Calculated properties

| compound | space group | case | observed | method | remark | result |
|---|---|---|---|---|---|---|
| hcp yttrium | P6$_{3}$/mmc | - | - | DFT-PBEsol | - | lowest zone-centre optic mode frequency (negative when imaginary) 89.57 cm-1 |
| WZr$_{3}$Te$_{8}$ | P$\bar{6}$m2 | - | - | rVV10 | - | lowest zone-centre optic mode frequency (negative when imaginary) 10.39 cm-1 |
| antiperovskite Ca$_{3}$SnO | - | [001]–[110] shear strain: +2.25% | - | SevenNet-l3i5 (machine-learned potential) | - | lowest zone-centre optic mode frequency (negative when imaginary) 101.0 cm-1 |
| cubic strontium titanium oxide | Pm$\bar{3}$m | biaxially strained by +2% in the (001) plane | unstrained SrTiO3 (Pm-3m): electronic permittivity = 6.2 (square of refractive index) | DFT (LDA) | - | lowest zone-centre optic mode frequency (negative when imaginary) -159.3 cm-1; orientationally averaged electronic relative permittivity ε$_{r}$,∞ 6.414 |
| InBSb2 | P-4m2 | - | - | DFT-PBEsol | - | lowest zone-centre optic mode frequency (negative when imaginary) 37.71 cm-1 |
| L12 AuCu$_{3}$ | Pm$\bar{3}$m | +3% axial strain along [001] at fixed cross-section | - | DFT (r2SCAN) | - | lowest zone-centre optic mode frequency (negative when imaginary) 98.64 cm-1 |
| BaAl$_{2}$B$_{2}$O$_{7}$ | R32 | biaxially strained by -3% in the (0001) plane | unstrained BaAl2B2O7 (R32): electronic permittivity = 2.46 (in the basal plane, square of the refractive index at the longest measured wavelength) | DFT-PBEsol | - | lowest zone-centre optic mode frequency (negative when imaginary) -33.49 cm-1; orientationally averaged electronic relative permittivity ε$_{r}$,∞ 2.553; directionally averaged long-wavelength refractive index 1.598; birefringence Δn (n$_{e}$ − n$_{o}$) -0.058 |
| ThPt2Si2 | P4/nmm | -3% biaxial strain in the (001) plane | - | DFT-PBEsol | - | lowest zone-centre optic mode frequency (negative when imaginary) 66.90 cm-1 |
| ordered Zr$_{0.5}$Ti$_{0.5}$Se$_{2}$ | - | atomically thin sheet | - | PET-OMat-S (machine-learned potential) | - | lowest zone-centre optic mode frequency (negative when imaginary) -83.08 cm-1 |
| Ga$_{2}$BP$_{3}$ | P3m1 | - | - | PET-OMAD-S (machine-learned potential) | - | lowest zone-centre optic mode frequency (negative when imaginary) 73.52 cm-1 |
| anatase titania | - | anatase polymorph as input | electronic permittivity = 6.25 (anatase, at 600 nm), refractive index = 2.49 (anatase), size of the birefringence = 0.073 (anatase, at 589 nm) | DFT-PBEsol | - | lowest zone-centre optic mode frequency (negative when imaginary) 140.1 cm-1; orientationally averaged electronic relative permittivity ε$_{r}$,∞ 6.716; directionally averaged long-wavelength refractive index 2.591; birefringence Δn (n$_{e}$ − n$_{o}$) -0.113 |
| NbTe$_{4}$ (niobium tetratelluride) | P4/mcc | - | - | DFT-PBE | - | lowest zone-centre optic mode frequency (negative when imaginary) 64.39 cm-1 |
| ordered SbTe$_{0.5}$Se$_{0.5}$ | R$\bar{3}$m | - | - | SevenNet-0 (machine-learned potential) | doubtful: it relaxed to a cell whose proportions differ from the given one's by over 8% | lowest zone-centre optic mode frequency (negative when imaginary) -72.91 cm-1 |
| CuPt-ordered InP$_{0.5}$As$_{0.5}$ | - | biaxially strained by -2% in the (0001) plane | - | MACE-MPA-0 (machine-learned potential) | - | lowest zone-centre optic mode frequency (negative when imaginary) 51.13 cm-1 |
| Sr2RuNbO6 | I4/m | - | - | MACE-MPA-0 (machine-learned potential) | - | lowest zone-centre optic mode frequency (negative when imaginary) -44.94 cm-1 |
| ScLuO$_{3}$ | P3m1 | - | - | MACE-MPA-0 (machine-learned potential) | - | lowest zone-centre optic mode frequency (negative when imaginary) 139.9 cm-1 |
| ordered GaTe$_{0.25}$Se$_{0.5}$S$_{0.25}$ | R3m | - | - | PBE+D3(BJ) | - | lowest zone-centre optic mode frequency (negative when imaginary) 22.49 cm-1 |
| CuAu-ordered GaAs$_{0.5}$P$_{0.5}$ | - | - | - | DFT (r2SCAN) | - | lowest zone-centre optic mode frequency (negative when imaginary) 94.88 cm-1; orientationally averaged electronic relative permittivity ε$_{r}$,∞ 10.33; directionally averaged long-wavelength refractive index 3.214 |
| ordered In$_{0.5}$Al$_{0.25}$Ga$_{0.25}$Sb$_{0.5}$As$_{0.5}$ | Fmm2 | - | - | MACE-MPA-0 (machine-learned potential) | - | lowest zone-centre optic mode frequency (negative when imaginary) 56.77 cm-1 |
| PtCoB2 | I-4m2 | - | - | PET-OMat-S (machine-learned potential) | - | lowest zone-centre optic mode frequency (negative when imaginary) 45.04 cm-1 |
| ordered ZnSe$_{0.5}$Te$_{0.5}$ | P3m1 | biaxially strained by +1% in the (0001) plane | - | PBEsol+D3 | - | lowest zone-centre optic mode frequency (negative when imaginary) 39.24 cm-1 |
| K$_{2}$InAs | P6$_{3}$/mmc | - | - | PET-MAD-S 1.6 (machine-learned potential) | - | lowest zone-centre optic mode frequency (negative when imaginary) -63.85 cm-1 |
| α-molybdenum diboride | P6/mmm | biaxially strained by -1% in the (0001) plane | - | DFT-PBEsol | - | lowest zone-centre optic mode frequency (negative when imaginary) 315.7 cm-1 |
| YScN$_{2}$ | P4/mmm | - | - | DFT (LDA) | - | lowest zone-centre optic mode frequency (negative when imaginary) -140.5 cm-1 |
| D022 niobium trialuminide | I4/mmm | - | - | PET-OMAD-S (machine-learned potential) | - | lowest zone-centre optic mode frequency (negative when imaginary) 176.9 cm-1 |
| Ta3W4Ag | Pm | - | - | SevenNet-0 (machine-learned potential) | - | lowest zone-centre optic mode frequency (negative when imaginary) 37.77 cm-1 |
| MoSSe | - | atomically thin sheet | - | DFT-PBEsol | - | lowest zone-centre optic mode frequency (negative when imaginary) 206.4 cm-1 |
| IrCo$_{3}$Si$_{4}$ | R3 | - | - | PET-OMat-S (machine-learned potential) | - | lowest zone-centre optic mode frequency (negative when imaginary) 121.4 cm-1 |
| Ba$_{2}$AgSb | Fm$\bar{3}$m | biaxially strained by +3% in the (001) plane | - | optB88-vdW | - | lowest zone-centre optic mode frequency (negative when imaginary) 57.12 cm-1 |
| ordered In$_{0.5}$Sc$_{0.5}$N | P$\bar{4}$m2 | keeping the InGaN$_{2}$ lattice | - | PET-OMAD-S (machine-learned potential) | - | lowest zone-centre optic mode frequency (negative when imaginary) 127.8 cm-1 |
| ZnSiPAs | R3m | - | - | PET-OMat-S (machine-learned potential) | - | lowest zone-centre optic mode frequency (negative when imaginary) 77.70 cm-1 |
| NbP (niobium phosphide) | I4$_{1}$md | biaxially strained by +0.75% in the (001) plane | - | DFT-PBEsol | - | lowest zone-centre optic mode frequency (negative when imaginary) 179.4 cm-1 |